cesium zinc phosphide CsZnP (space group P-6m2), [1-100] axis strained uniaxially by -1.6% by DFT-HSE06 => lattice parameter along the a axis 4.084 angstrom, lattice parameter c 5.833 angstrom, crystal density 4.472 g cm⁻³, mean NN distance 2.818 angstrom, shortest Cs–X distance (X in the first shell) 3.739 angstrom, largest Cs–ligand distance in the first coordination shell 4.148 angstrom
cadmium vanadium oxide CdV2O4 (space group Cmcm) by DFT-PBEsol (remark: not the ground state; doubtful) => lattice parameter along the a axis 3.082 angstrom, cell length b 9.147 angstrom, lattice parameter c 9.862 angstrom
yttrium manganese carbide YMn2C2 (space group I4/mmm), spin polarisation off by DFT-PBEsol => lattice parameter along the a axis 3.423 angstrom, lattice parameter c 9.658 angstrom, crystal density 6.540 g cm⁻³, mean NN distance 2.119 angstrom
lanthanum indium bismuth selenide LaIn2BiSe4 (space group P2/m), (010)-plane biaxial strain: -2.4% by DFT-r2SCAN => lattice parameter along the a axis 7.306 angstrom, cell length b 4.403 angstrom, lattice parameter c 7.770 angstrom, crystal density 6.255 g cm⁻³, mean NN distance 3.016 angstrom, shortest In–X distance (X in the first shell) 3.149 angstrom
Ba3As2S8 (space group P-3m1), (0001)-plane biaxial strain: +1.5% by DFT-r2SCAN => lattice parameter along the a axis 6.883 angstrom, lattice parameter c 8.788 angstrom, crystal density 3.769 g cm⁻³, mean NN distance 2.381 angstrom, shortest Ba–X distance (X in the first shell) 3.031 angstrom, largest Ba–ligand distance in the first coordination shell 3.628 angstrom
molybdenum thallium fluoride MoTlF6 (space group Fm-3m) by DFT-r2SCAN => lattice parameter along the a axis 9.339 angstrom, crystal density 3.379 g cm⁻³, mean NN distance 2.004 angstrom
intermetallic PuTl3 (space group Pm-3m), (111)-plane biaxial strain: +4.5% by DFT-PBEsol => lattice parameter along the a axis 4.785 angstrom, crystal density 13.04 g cm⁻³, mean NN distance 3.303 angstrom, shortest Tl–X distance (X in the first shell) 3.303 angstrom, largest Tl–ligand distance in the first coordination shell 3.462 angstrom, ε_⊥ (normal to the (111) plane) -2.777 % [measured: unstrained PuTl3 (disordered Mg type, P63/mmc): density 12.4 g/cm³ (from X-ray cell)]
intermetallic TiAlMo12 (space group P2/m), at p = 3 GPa by DFT-r2SCAN => lattice parameter along the a axis 6.856 angstrom, cell length b 4.423 angstrom, lattice parameter c 7.662 angstrom, crystal density 9.446 g cm⁻³, mean NN distance 2.662 angstrom, shortest Mo–X distance (X in the first shell) 2.640 angstrom
Ag6SnSO8 (space group I41/amd) by DFT-r2SCAN => lattice parameter along the a axis 7.077 angstrom, lattice parameter c 18.58 angstrom, crystal density 6.609 g cm⁻³, mean NN distance 1.916 angstrom, shortest S–X distance (X in the first shell) 1.483 angstrom, largest S–ligand distance in the first coordination shell 1.483 angstrom
hafnium niobium boride Hf2Nb2B3 (space group C2/m), (001)-plane biaxial strain: +1% by DFT-r2SCAN => lattice parameter along the a axis 11.03 angstrom, cell length b 3.432 angstrom, lattice parameter c 5.629 angstrom, crystal density 9.162 g cm⁻³, mean NN distance 2.291 angstrom, shortest B–X distance (X in the first shell) 2.250 angstrom
TiSn3S8 (space group R-3m), +1% biaxial strain in the (11-20) plane by DFT-r2SCAN => lattice parameter along the a axis 7.417 angstrom, lattice parameter c 17.66 angstrom, crystal density 3.941 g cm⁻³, mean NN distance 2.516 angstrom, shortest Ti–X distance (X in the first shell) 2.475 angstrom, largest Ti–ligand distance in the first coordination shell 2.480 angstrom
paratellurite (TeO2), (001)-plane biaxial strain: +2% by DFT-HSE06 => lattice parameter along the a axis 4.959 angstrom, lattice parameter c 7.649 angstrom, crystal density 5.635 g cm⁻³, mean NN distance 1.867 angstrom, shortest O–X distance (X in the first shell) 1.867 angstrom, largest O–ligand distance in the first coordination shell 2.127 angstrom [measured: unstrained TeO2 (P43212): a = 4.809, c = 7.61 Å (powder X-ray diffraction); unstrained TeO2 (paratellurite, P41212): density 5.9 g/cm³ (single crystal, 293 K)]
intermetallic SrHg2Ga2 (space group P4/nmm), (110)-plane biaxial strain: -2% by DFT-r2SCAN => lattice parameter along the a axis 4.565 angstrom, lattice parameter c 11.21 angstrom, crystal density 8.941 g cm⁻³, mean NN distance 2.814 angstrom, shortest Ga–X distance (X in the first shell) 2.596 angstrom, largest Ga–ligand distance in the first coordination shell 2.741 angstrom
InGaPAs (space group Pmm2), (001)-plane biaxial strain: -0.8% by DFT-HSE06 => lattice parameter along the a axis 4.042 angstrom, cell length b 4.050 angstrom, lattice parameter c 17.58 angstrom, crystal density 5.028 g cm⁻³, mean NN distance 2.461 angstrom, shortest In–X distance (X in the first shell) 2.535 angstrom
C7H7NO3S (space group P-1), at 4 GPa by r2SCAN+D3(BJ) => lattice parameter along the a axis 5.822 angstrom, cell length b 7.155 angstrom, lattice parameter c 7.623 angstrom, crystal density 1.956 g cm⁻³, mean NN distance 1.178 angstrom, shortest N–X distance (X in the first shell) 1.223 angstrom [measured: C7H7NO3S (P-1): a = 6.152, b = 7.855, c = 7.994 Å (single crystal, 120 K, single-crystal X-ray diffraction, on the paper's own axes)]
intermetallic Ir5Ni (space group Pm), at p = 4 GPa by DFT-PBEsol (remark: doubtful: a label or description may not fit the structure that was computed) => lattice parameter along the a axis 2.696 angstrom, cell length b 4.329 angstrom, lattice parameter c 7.052 angstrom
hafnium tin oxide Hf2SnO (space group Fdd2), at p = 8 GPa by DFT-r2SCAN => lattice parameter along the a axis 5.600 angstrom, cell length b 9.444 angstrom, lattice parameter c 10.44 angstrom, crystal density 11.83 g cm⁻³, mean NN distance 2.303 angstrom, shortest Sn–X distance (X in the first shell) 3.024 angstrom
calcium copper phosphide Ca2Cu6P5 (space group I4/mmm), (001)-plane biaxial strain: -1.6% by DFT-r2SCAN => lattice parameter along the a axis 3.927 angstrom, lattice parameter c 24.80 angstrom, crystal density 5.350 g cm⁻³, mean NN distance 2.422 angstrom, shortest P–X distance (X in the first shell) 2.251 angstrom, largest P–ligand distance in the first coordination shell 2.373 angstrom [measured: unstrained Ca2Cu6P5 (tetragonal, single and double Cu-P layers, I4/mmm): a = 4.017, c = 24.663 Å (300 K, powder XRD)]
Hf3Ta2Co2 (space group C2/m), at 4 GPa by DFT-r2SCAN => lattice parameter along the a axis 10.75 angstrom, cell length b 3.062 angstrom, lattice parameter c 7.962 angstrom, crystal density 14.20 g cm⁻³, mean NN distance 2.535 angstrom, shortest Hf–X distance (X in the first shell) 2.517 angstrom
WMo2Al8 (space group C2/m) by DFT-r2SCAN => lattice parameter along the a axis 9.149 angstrom, cell length b 3.638 angstrom, lattice parameter c 10.02 angstrom, crystal density 5.999 g cm⁻³, mean NN distance 2.620 angstrom, lattice angle β of the conventional cell 101.0 deg
In3GaPAs3 (space group Cm) by DFT-r2SCAN => lattice parameter along the a axis 13.95 angstrom, cell length b 4.204 angstrom, lattice parameter c 7.284 angstrom, crystal density 5.287 g cm⁻³, mean NN distance 2.517 angstrom, lattice angle β of the conventional cell 99.84 deg
AgCuAuI2Br2 (space group C2) by DFT-r2SCAN => lattice parameter along the a axis 8.597 angstrom, cell length b 11.57 angstrom, lattice parameter c 5.995 angstrom, crystal density 6.033 g cm⁻³, mean NN distance 2.534 angstrom
tetragonal YNbO4, at p = 1.5 GPa by DFT-r2SCAN => lattice parameter along the a axis 5.184 angstrom, lattice parameter c 10.93 angstrom, crystal density 5.560 g cm⁻³, mean NN distance 1.949 angstrom, shortest O–X distance (X in the first shell) 1.873 angstrom, largest O–ligand distance in the first coordination shell 1.873 angstrom [measured: YNbO4 (fergusonite, tetragonal, I41/a) at ambient pressure: density 5.7 g/cm³ (natural mineral); YNbO4 (scheelite, I41/a) at ambient pressure: a = 5.16, c = 10.91 Å]
zinc gallium aluminum sulfide ZnGaAlS4 (space group I-4), (001)-plane biaxial strain: +1.2% by DFT-r2SCAN => lattice parameter along the a axis 5.366 angstrom, lattice parameter c 10.26 angstrom, crystal density 3.264 g cm⁻³, mean NN distance 2.281 angstrom, shortest Zn–X distance (X in the first shell) 2.351 angstrom, largest Zn–ligand distance in the first coordination shell 2.351 angstrom